First-principles data

According to SevenNet-0 (machine-learned potential), ordered ZnSe₀.₇₅Te₀.₂₅ (Cm) has a formation energy of -0.65 eV/atom. According to LDA, ordered CoGe₀.₅Si₀.₅ (Pmn2₁) (remark: doubtful) has a density of states within about 0.2 eV of the Fermi level of 0.710 states/eV per atom. At the LDA level, Ba₃Mg₂Zr₃Sb₁₀ (Amm2) shows a density of states within about 0.4 eV of the Fermi level of 0.570 states/eV per atom. According to PBE, VSiC₂ (P3m1) (in the unit cell of TaSiC₂) has a density of states within about 0.4 eV of the Fermi level of 0.567 states/eV per atom, a spin polarisation near the Fermi level of 17.26 % and a largest spin moment on one atom of 0.540 μB. According to r2SCAN, ordered Hf₀.₅Zr₀.₅N (P4/mmm) (remark: doubtful) has a mean Fermi velocity of 10.48 10⁵ m/s. According to PBEsol, In₂Al₂GaP₅ (C2) (remark: doubtful) has a mean electron effective mass of 0.35 m_e. As measured, unstrained SrSb2O6 (P-31m) has a band gap of 5.0 eV (powder, optical). At the HSE06@PBE level, PbSb2O6-type SrSb2O6 (P-31m) (-1% uniaxial strain along [0001]) shows a calculated band gap of 4.68 eV. According to PBE, Tm₆RhCo (Pmc2₁) (remark: 4f levels left out) has a calculated gap between filled and empty bands at the mesh's k-points, which can be wider than the band gap (0 if under 0.1 eV) of 0.00 eV. According to PBE+U, Na₂AgFeO₃ (P2₁/c) has a calculated gap between filled and empty bands at the mesh's k-points, which can be wider than the band gap (0 if under 0.1 eV) of 1.93 eV. At the r2SCAN level, Al₄PBi₂Sb (P3m1) shows an elastic constant C33 of 119.0 GPa, an elastic constant C44 of 24.13 GPa, a Poisson's ratio (Hill average) of 0.269, a longitudinal speed of sound in a polycrystal of 4.353 km/s, a transverse speed of sound in a polycrystal of 2.448 km/s and an elastic Debye temperature of 265.6 K. At the PBEsol level, Zr₃MoN₄ (Cmmm) shows a formation energy of -1.54 eV/atom. At the PBE level, Sc₅Co₄Si₆ (Immm) shows a largest spin moment on one atom of 0.000 μB.